DFT results

Q: What does r2SCAN, Reuss's bound at 300 K give for O7 Pt2 Sc2 (Fd3̄m)?
A: The bulk modulus in the Reuss approximation at T = 300 K from the r2SCAN meta-GGA is 217.1 GPa.

Q: What does r2SCAN, Reuss's bound at 300 K give for N4 Sc1 Ti3 (R3̄m)?
A: The bulk modulus in the Reuss approximation at T = 300 K from the r2SCAN meta-GGA is 262.6 GPa.

Task: estimate the r2SCAN, Reuss's bound at 300 K result for Co1 Ni1 V6 (Pm3̄).
Answer: bulk modulus in the Reuss approximation at T = 300 K from the r2SCAN meta-GGA 214.5 GPa

Task: estimate the r2SCAN, Reuss's bound at 300 K result for zinc-blende ZnS (F4̄3m).
Answer: bulk modulus in the Reuss approximation at T = 300 K from the r2SCAN meta-GGA 76.2 GPa
Measurements on ZnS (F-43m) find a bulk modulus of 76.37 GPa (zincblende).

Task: estimate the r2SCAN, Reuss's bound at 300 K result for C1 Sn1 Y3 (Pm3̄m).
Answer: bulk modulus in the Reuss approximation at T = 300 K from the r2SCAN meta-GGA 83.7 GPa

Q: What does r2SCAN, Reuss's bound at 300 K give for Ge1 P4 Si1 Zn2 (I4̄)?
A: The bulk modulus in the Reuss approximation at T = 300 K from the r2SCAN meta-GGA is 86.3 GPa.

Task: estimate the r2SCAN, Reuss's bound at 300 K result for double perovskite Sr₂InOsO₆.
Answer: bulk modulus in the Reuss approximation at T = 300 K from the r2SCAN meta-GGA 156.9 GPa

Task: estimate the r2SCAN, Reuss's bound at 300 K result for Hf3 O8 Sn1 (P1).
Answer: bulk modulus in the Reuss approximation at T = 300 K from the r2SCAN meta-GGA 204.5 GPa

Q: What does r2SCAN+rVV10, Reuss's bound at 300 K give for Zn2SiO4-III (Pnma)?
A: The bulk modulus in the Reuss approximation at T = 300 K from the r2SCAN meta-GGA is 83.8 GPa.

Q: What does r2SCAN+rVV10, Reuss's bound at 300 K give for rhombohedral GeSe?
A: The bulk modulus in the Reuss approximation at T = 300 K from the r2SCAN meta-GGA is 32.3 GPa.
Experimentally, GeSe (Pnma) has a bulk modulus of 37.9 GPa.

Q: What does r2SCAN, Reuss's bound at 300 K give for Au1 Pd2 Ti2 (Cmcm)?
A: The bulk modulus in the Reuss approximation at T = 300 K from the r2SCAN meta-GGA is 157.9 GPa.

Task: estimate the r2SCAN, Reuss's bound at 300 K result for C4 Mo1 Ta4 (I4/m).
Answer: bulk modulus in the Reuss approximation at T = 300 K from the r2SCAN meta-GGA 280.8 GPa

Q: What does r2SCAN, Reuss's bound at 300 K give for ZnScGaO4 (R3m)?
A: The bulk modulus in the Reuss approximation at T = 300 K from the r2SCAN meta-GGA is 179.4 GPa.

Q: What does r2SCAN, Reuss's bound at 300 K give for B1 Co6 Ta2 (Fm3̄m)?
A: The bulk modulus in the Reuss approximation at T = 300 K from the r2SCAN meta-GGA is 222.7 GPa.

Task: estimate the r2SCAN, Reuss's bound at 300 K result for chalcopyrite CuInTe₂.
Answer: bulk modulus in the Reuss approximation at T = 300 K from the r2SCAN meta-GGA 47.1 GPa
In experiments on CuInTe2 (I-42d), the bulk modulus is 36 GPa.

Task: estimate the r2SCAN+rVV10, Reuss's bound at 300 K result for Bi3 Sb1 (R3m).
Answer: bulk modulus in the Reuss approximation at T = 300 K from the r2SCAN meta-GGA 29.2 GPa